Calculated properties

compound, space group, case, functional, remark, result, observed
AgCd, #123, -, RPBE, -, N(E) within ~0.2 eV of EF 0.277 states/eV per atom; average vF 13.98 10⁵ m/s, -
Cu2SeBr2, #47, -, LDA, -, N(E) within ~0.2 eV of EF 0.745 states/eV per atom, -
PbCdTe2, #166, "+2.4% strain along the [0001] axis, no transverse cell relaxation", LDA, -, N(E) within ~0.2 eV of EF 0.148 states/eV per atom; elastic strain energy 3.862 meV/atom; uniaxial stress σ (positive in tension) 1.758 GPa, -
LuNi2Ga2C, #139, -, PBE, -, N(E) within ~0.2 eV of EF 0.461 states/eV per atom; ħω_p (directional average) 4.089 eV; ab-plane unscreened plasma frequency 3.934 eV; intraband plasma energy for polarisation parallel to the c axis 4.381 eV; ρ × λ (directional average) 14.12 10⁻¹⁶ Ω m²; resistivity–mean free path product in the basal plane 15.83 10⁻¹⁶ Ω m², -
Heusler ZrCo2Sn, Fm-3m, -, LDA (VWN), doubtful: the smearing may have much effect on the result, N(E) within ~0.2 eV of EF 0.773 states/eV per atom; average vF 2.198 10⁵ m/s; DOS spin polarization near EF -21.13 %; maximum spin magnetic moment on a single atom 0.870 μB, -
indium monoselenide (InSe), #225, in the unit cell of InTe, PBE, -, N(E) within ~0.2 eV of EF 0.601 states/eV per atom, -
TaNbCN, #156, -2.4% (10-10) biaxial strain, PBEsol, -, N(E) within ~0.2 eV of EF 0.600 states/eV per atom; average vF 3.978 10⁵ m/s; elastic strain energy 10.02 meV/atom; average in-plane stress (σxx + σyy)/2 (tensile > 0) -4.587 GPa, -
Ru2Co, P63/mmc, -, PBE, -, N(E) within ~0.2 eV of EF 0.990 states/eV per atom; DOS spin polarization near EF -2.64 %; maximum spin magnetic moment on a single atom 1.105 μB, -
Cu2AuIn2, #156, +2% (10-10) biaxial strain, r2SCAN, -, N(E) within ~0.2 eV of EF 0.239 states/eV per atom, -
Ni3Pd, Fm-3m, -, PBE, -, N(E) within ~0.2 eV of EF 1.623 states/eV per atom; average vF 2.198 10⁵ m/s; DOS spin polarization near EF -74.75 %; maximum spin magnetic moment on a single atom 0.737 μB, -
Co2Ni2PbGe, #156, P = 5 GPa, PBEsol, -, N(E) within ~0.2 eV of EF 0.867 states/eV per atom, -
MgHfTi2, Pmm2, at 8 GPa, PBEsol, -, N(E) within ~0.2 eV of EF 1.231 states/eV per atom, -
MgSnAs2, #160, -0.75% uniaxial deformation along [11-20], r²SCAN+D3(BJ), doubtful, N(E) within ~0.2 eV of EF 0.032 states/eV per atom, -
TiAgAl2, #225, -, PBE, -, N(E) within ~0.2 eV of EF 0.857 states/eV per atom; average vF 2.834 10⁵ m/s; DOS spin polarization near EF 33.43 %; maximum spin magnetic moment on a single atom 0.547 μB; ħω_p (directional average) 3.750 eV; ρ × λ (directional average) 11.82 10⁻¹⁶ Ω m², -
tantalum(IV) sulfide (TaS2), -, "ultrathin sheet, in-plane strain: -1%, biaxial", MS2, -, N(E) within ~0.2 eV of EF 0.729 states/eV per atom; elastic strain energy 3.560 meV/atom; mean in-plane stress (σxx + σyy)/2 (negative in compression) -1.751 N/m, -
Zr2TaNb2N5, #160, -1.5% (0001) biaxial strain, PBEsol, -, N(E) within ~0.2 eV of EF 0.415 states/eV per atom; elastic strain energy 6.774 meV/atom; average in-plane stress (σxx + σyy)/2 (tensile > 0) -6.159 GPa, -
KLaHfNbO6, #216, -, LDA, -, N(E) within ~0.2 eV of EF 0.259 states/eV per atom, -
RuCo3Si4, #146, +1.5% (0001) biaxial strain, PBEsol, -, N(E) within ~0.2 eV of EF 0.721 states/eV per atom; DOS spin polarization near EF -20.04 %; maximum spin magnetic moment on a single atom 0.128 μB, -
PtAuIn4, #166, +1.5% (0001) biaxial strain, PBEsol, -, N(E) within ~0.2 eV of EF 0.358 states/eV per atom; elastic strain energy 3.305 meV/atom; average in-plane stress (σxx + σyy)/2 (tensile > 0) 1.737 GPa, -
LaO, Fm-3m, on the lattice of NdO, PBE, -, N(E) within ~0.2 eV of EF 0.478 states/eV per atom; average vF 7.242 10⁵ m/s, -
half-Heusler MnPtSn, #216, -1% (111) biaxial strain, PBE, -, N(E) within ~0.2 eV of EF 0.601 states/eV per atom; average vF 5.142 10⁵ m/s; DOS spin polarization near EF -18.48 %; maximum spin magnetic moment on a single atom 3.613 μB, "unstrained MnPtSn (cubic half-Heusler, F-43m): ordered moment = 3.52 μB (for Mn, 2 K, powder neutron diffraction)"
CdSiSe2, #187, in the unit cell of CdSiS2, PBEsol, -, N(E) within ~0.2 eV of EF 0.315 states/eV per atom, -
Co3NiCu, #160, -0.8% uniaxial deformation along [0001], PBEsol, -, N(E) within ~0.2 eV of EF 0.901 states/eV per atom; DOS spin polarization near EF -65.43 %; maximum spin magnetic moment on a single atom 1.701 μB; elastic strain energy 1.006 meV/atom, -
Ba2ZrMoO6, #225, -, PW91, -, N(E) within ~0.2 eV of EF 0.392 states/eV per atom; DOS spin polarization near EF 32.96 %, -
TiNbSi2, #47, +1.5% uniaxial deformation along [010], PBE, -, N(E) within ~0.2 eV of EF 0.587 states/eV per atom; average vF 4.599 10⁵ m/s; elastic strain energy 1.570 meV/atom; uniaxial stress σ (positive in tension) 2.081 GPa, -
Ge3Sn2C3, #156, -, PBE, -, N(E) within ~0.2 eV of EF 0.183 states/eV per atom, -
Ti4In2CN, P-3m1, +1.5% uniaxial strain along [11-20], PBEsol, -, N(E) within ~0.2 eV of EF 0.392 states/eV per atom; elastic strain energy 2.383 meV/atom; uniaxial stress σ (positive in tension) 3.684 GPa, -
PtCu2, #164, in the unit cell of PtNi2, r2SCAN, -, N(E) within ~0.2 eV of EF 0.336 states/eV per atom; average vF 8.746 10⁵ m/s, -
AgIn, #187, +1.5% (0001) biaxial strain, PBEsol, -, N(E) within ~0.2 eV of EF 0.296 states/eV per atom; average vF 11.33 10⁵ m/s; average in-plane stress (σxx + σyy)/2 (tensile > 0) 1.529 GPa, -
rock-salt ScN, Fm-3m, on the lattice of HfN, AM05, -, N(E) within ~0.2 eV of EF 0.030 states/eV per atom; Hill-averaged shear modulus GH 161.8 GPa; Hill-averaged Young's modulus 384.3 GPa; C11 408.4 GPa; C12 103.0 GPa; C44 168.3 GPa, -
Cu5Sn, #187, -, PBEsol, -, N(E) within ~0.2 eV of EF 0.332 states/eV per atom; ħω_p (directional average) 7.723 eV; ab-plane unscreened plasma frequency 7.912 eV; intraband plasma energy for polarisation parallel to the c axis 7.329 eV; ρ × λ (directional average) 8.637 10⁻¹⁶ Ω m²; resistivity–mean free path product in the basal plane 8.295 10⁻¹⁶ Ω m², -
FePtNi2, #10, -, PBE, -, N(E) within ~0.2 eV of EF 1.090 states/eV per atom; average vF 2.746 10⁵ m/s; DOS spin polarization near EF -67.07 %; maximum spin magnetic moment on a single atom 2.877 μB, -